{"compound": "ScMgNb2Al3", "space_group": "P-6m2", "method": "r2SCAN meta-GGA", "volume [Å³/atom]": 17.9}
{"compound": "Li5CoN3", "space_group": "#59", "method": "r2SCAN meta-GGA", "volume [Å³/atom]": 8.9}
{"compound": "RbYMnTe3", "space_group": "#63", "method": "r²SCAN+rVV10", "volume [Å³/atom]": 34.3}
{"compound": "tetragonal scheelite bismuth orthovanadate", "observed": "BiVO4 (Pbcn): volume 13.46 Å³/atom (diffraction)", "method": "HSE06 hybrid DFT", "volume [Å³/atom]": 12.7}
{"compound": "Co2NiGe7", "space_group": "I4/mmm", "method": "r2SCAN meta-GGA", "volume [Å³/atom]": 14.7}
{"compound": "BaCdOTe", "space_group": "#160", "method": "HSE06+D3", "volume [Å³/atom]": 27.0}
{"compound": "KNb2Cl9", "space_group": "#194", "method": "r²SCAN+rVV10", "volume [Å³/atom]": 29.8}
{"compound": "Ti5Ni2Cd2", "space_group": "#139", "method": "r2SCAN meta-GGA", "volume [Å³/atom]": 16.2}
{"compound": "Cs4Mo4(NSO3)(SO4)7", "space_group": "#1", "method": "r²SCAN+U", "volume [Å³/atom]": 15.9}
{"compound": "Bi16Ge2Si10O47(O2)", "space_group": "#1", "method": "HSE06 hybrid DFT", "volume [Å³/atom]": 14.8}
{"compound": "Sb32O45", "space_group": "R3m", "method": "r²SCAN+rVV10", "volume [Å³/atom]": 17.8}
{"compound": "AgNO3", "space_group": "Pbca", "observed": "volume 12.97 Å³/atom (diffraction)", "method": "r²SCAN+rVV10", "volume [Å³/atom]": 12.2}
{"compound": "cubic sodium magnesium trifluoride", "observed": "NaMgF3 (Pnma): volume 11.15 Å³/atom (25 K, diffraction)", "method": "r2SCAN meta-GGA", "volume [Å³/atom]": 11.8}
{"compound": "Pt2Ag3F", "space_group": "P-3m1", "method": "r2SCAN meta-GGA", "volume [Å³/atom]": 15.0}
{"compound": "Cd2SnGeN4", "space_group": "#82", "method": "r2SCAN meta-GGA", "volume [Å³/atom]": 14.3}
{"compound": "In4Se5S", "space_group": "#119", "method": "r²SCAN+rVV10", "volume [Å³/atom]": 26.5}
{"compound": "Cu2CdSiTeSe3", "space_group": "Cm", "method": "r2SCAN meta-GGA", "volume [Å³/atom]": 23.7}
{"compound": "CaGd2MgAlSi3O11N", "space_group": "#22", "method": "r2SCAN meta-GGA", "volume [Å³/atom]": 11.0}
{"compound": "Cu(NO3)2", "space_group": "Pmn21", "observed": "volume 12.92 Å³/atom (diffraction)", "method": "r²SCAN+U+rVV10", "volume [Å³/atom]": 12.4}
{"compound": "Na3Ga3Te2O12", "space_group": "#230", "method": "DFT (PBEsol)", "volume [Å³/atom]": 11.9}
{"compound": "Ti3C2Bi2", "space_group": "P-3m1", "system": "no spin", "method": "r²SCAN+rVV10", "volume [Å³/atom]": 17.2}
{"compound": "MoIrPt2", "space_group": "C2/m", "method": "r2SCAN meta-GGA", "volume [Å³/atom]": 14.9}
{"compound": "Ni5Ir2Al5Si3", "space_group": "#160", "method": "r2SCAN meta-GGA", "volume [Å³/atom]": 12.6}
{"compound": "CuCoO2", "space_group": "#12", "observed": "CuCoO2 (R-3m): volume 10.05 Å³/atom (diffraction)", "method": "r2SCAN meta-GGA", "volume [Å³/atom]": 9.8}
{"compound": "CsCl-type ruthenium monosilicide", "method": "r²SCANh", "volume [Å³/atom]": 12.2}
{"compound": "Ta2NbCo3Si3", "space_group": "#38", "method": "r2SCAN meta-GGA", "volume [Å³/atom]": 13.2}
{"compound": "La2Pd2O7", "space_group": "#227", "method": "r2SCAN meta-GGA", "volume [Å³/atom]": 13.2}
{"compound": "CaIn3", "space_group": "#221", "method": "MS2", "volume [Å³/atom]": 25.3}
{"compound": "Pt2Cu3Sn4Sb2", "space_group": "#164", "method": "r2SCAN meta-GGA", "volume [Å³/atom]": 20.3}
{"compound": "B2C17N5", "space_group": "Cm", "method": "r²SCAN+rVV10", "volume [Å³/atom]": 8.7}
{"compound": "GdFe15InSi15O48", "space_group": "#1", "method": "r²SCAN+U", "volume [Å³/atom]": 11.2}
{"compound": "chrysoberyl (beryllium aluminum oxide)", "observed": "volume 8.14 Å³/atom (diffraction)", "method": "r2SCAN meta-GGA", "volume [Å³/atom]": 8.1}